First-principles data

CuPN2 (I-42d) / G₀W₀@r²SCAN / theoretical fundamental band gap from G₀W₀: 2.78 eV
tetragonal GeIn<sub>2</sub>Te (#122) / G₀W₀@r²SCAN / theoretical fundamental band gap from G₀W₀: 0.44 eV
tetragonal GaO<sub>6</sub>TaTi (#102) / G₀W₀@r²SCAN / theoretical fundamental band gap from G₀W₀: 3.75 eV
cristobalite-type AsBO<sub>4</sub> / G₀W₀@r²SCAN / theoretical fundamental band gap from G₀W₀: 8.30 eV
hexagonal I<sub>6</sub>O<sub>4</sub>Pr<sub>3</sub>Ta (#176) / G₀W₀@r²SCAN (remark: 4f levels left out) / theoretical fundamental band gap from G₀W₀: 3.63 eV
cubic InO<sub>6</sub>Y<sub>3</sub> (#206), against: water / G₀W₀@r²SCAN / theoretical fundamental band gap from G₀W₀: 4.52 eV [measured: Y1.5In0.5O3 (alloy, Ia-3): band gap 4.7 eV (film, UV-vis transmission)]
trigonal ordered Mg<sub>0.2</sub>Zn<sub>0.8</sub>Te (#156) / G₀W₀@r²SCAN / theoretical fundamental band gap from G₀W₀: 2.64 eV
La3NbO4Br6 (P63/m) / G₀W₀@r²SCAN / theoretical fundamental band gap from G₀W₀: 4.47 eV
tetragonal Bi<sub>2</sub>O<sub>2</sub>Te (#139) / G₀W₀@r²SCAN / theoretical fundamental band gap from G₀W₀: 0.50 eV
thortveitite-type Ge<sub>2</sub>O<sub>7</sub>Sc<sub>2</sub> / G₀W₀@r²SCAN / theoretical fundamental band gap from G₀W₀: 7.19 eV
orthorhombic BiCdCsTe<sub>3</sub> (#63) / G₀W₀@r²SCAN / theoretical fundamental band gap from G₀W₀: 1.52 eV
SrTa4O11 (P6322) / G₀W₀@r²SCAN / theoretical fundamental band gap from G₀W₀: 5.46 eV